compound & symmetry & functional & V/N [Å³ per atom] & measured \\
\hline
SnGe7 & P-43m & GFN1-xTB (tight binding) & 25.2 & - \\
cubic SnInNi2 & Fm-3m & PET-OMAD-S (machine-learned potential) & 15.1 & - \\
otavite (CdCO3) & R-3c & DFT-PBEsol & 11.5 & volume 11.39 Å³/atom (diffraction) \\
tungstenite (WS2) & P63/mmc & DFT (LDA) & 17.1 & volume 17.68 Å³/atom (diffraction) \\
HfZr3N4 & Pm-3m & PET-OMAD-S (machine-learned potential) & 11.7 & - \\
cubic SnZrPbBaO6 & F-43m & SevenNet-l3i5 (machine-learned potential) & 14.8 & - \\
trigonal LaLi3CSe & P3m1 & SevenNet-0 (machine-learned potential) & 16.0 & - \\
HfN & P63/mmc & PET-OMAD-S (machine-learned potential) & 11.3 & HfN (Fm-3m): volume 11.53 Å³/atom (diffraction) \\
trigonal Te & P3121 & DFT (LDA) & 31.4 & volume 33.99 Å³/atom (diffraction) \\
AlTaO4 & Cmmm & DFT-PBEsol & 10.4 & AlTaO4 (C2/m): volume 11.73 Å³/atom (diffraction) \\
CsCl-type CsBr & Pm-3m & PBE+D3 & 42.3 & - \\
rhombohedral Al2CS & R3m & DFT-PBEsol & 15.4 & - \\
zinc blende SnGe & - & MACE-MPA-0 (machine-learned potential) & 28.5 & - \\
4H-GaSe & - & r2SCAN+D3(BJ) & 24.5 & volume 24.41 Å³/atom (diffraction) \\
orthorhombic PdPtGe2 & Pmn21 & PET-OMat-S (machine-learned potential) & 16.8 & - \\
KCdCl3 & Pnma & PET-OMAD-S (machine-learned potential) & 25.3 & - \\
zinc blende GaSb & - & DFT-PBEsol & 28.6 & - \\
orthorhombic In2ScY2N5 & Immm & MACE-MPA-0 (machine-learned potential) & 13.4 & - \\
cubic Mo3In & Fm-3m & PET-MAD-S 1.6 (machine-learned potential) & 16.7 & - \\
tetragonal Mo3B2 & P4/mbm & DFT-PBE & 11.5 & - \\
orthorhombic Al4GaP3As2 & Imm2 & PET-OMAD-S (machine-learned potential) & 21.3 & - \\
cubic Si3Ge5 & P-43m & revTPSS & 21.9 & - \\
high-temperature clinoenstatite (MgSiO3) & - & MACE-MPA-0+D3(BJ) (machine-learned potential) & 10.9 & MgSiO3 (Pbca): volume 10.41 Å³/atom (diffraction) \\
Ta3CN2 & R32 & MACE-MPA-0 (machine-learned potential) & 11.2 & - \\